First-principles data

At the GLLB-SC level, Cd₆Se₅Te (space group Cm) shows a calculated direct band gap of 1.044 eV. At the Tersoff (force field) level, GeSi₂ (space group Imma) (under an applied pressure of 6 GPa) shows a lowest zone-center optical phonon frequency (negative if imaginary) of 159.3 cm-1. According to PET-OMAD-S (machine-learned potential), Sc₂InN₃ (space group C2/m) (ε_biax = -0.8% in the (001) plane) has a V/N of 11.5 Å³ per atom. Experimentally, LaAuIn (P-62m) has a volume of 24.79 Å³/atom (diffraction). According to DFT-PBE, LaAuIn (space group P6̄2m) has a V/N of 25.9 Å³ per atom. At the DFT-PBEsol level, MgZnSi2N4 (space group Pc) (-1.2% uniaxial strain along [010]) shows a V/N of 10.4 Å³ per atom. According to DFT-r2SCAN, Pd₈PI (space group P4̄) (uniaxially strained by +2% along [110]) has an average DOS within approximately ±0.2 eV of the Fermi level of 0.457 states/eV per atom. According to DFT-PBEsol, PdNiSn₂ (space group Pmn2₁) has a theoretical density of 9.431 g/cm3, a mean nearest-neighbor separation of 2.587 Å, a unit-cell edge length a of 3.852 Å, a lattice parameter b of 6.007 Å, a c lattice constant of 6.125 Å and a mean Sn-site bond distance (CN = 8) of 2.804 Å. At the DFT-r2SCAN level, a two-dimensional (2D) nanosheet of cadmium(II) bromide (CdBr₂) shows an E_vac − E_VBM of 7.63 eV. At the PET-OMAD-S (machine-learned potential) level, cubic tungsten(VI) oxide (remark: without LO-TO splitting) shows a top zone-centre optical mode of 582 cm-1. At the optB86b-vdW+U level, EuPtAlGa₂ (space group Imm2) shows a net spin moment of 1.41 μB/atom. According to DFT-PBE, ordered Hf₀.₅Zr₀.₅O₂ (space group P2₁) has a calculated bandgap of 3.77 eV. At the DFT-PBEsol level, MoSi2-type Au₂Al (uniaxially strained by -1% along [001]) shows a V/N of 16.1 Å³ per atom.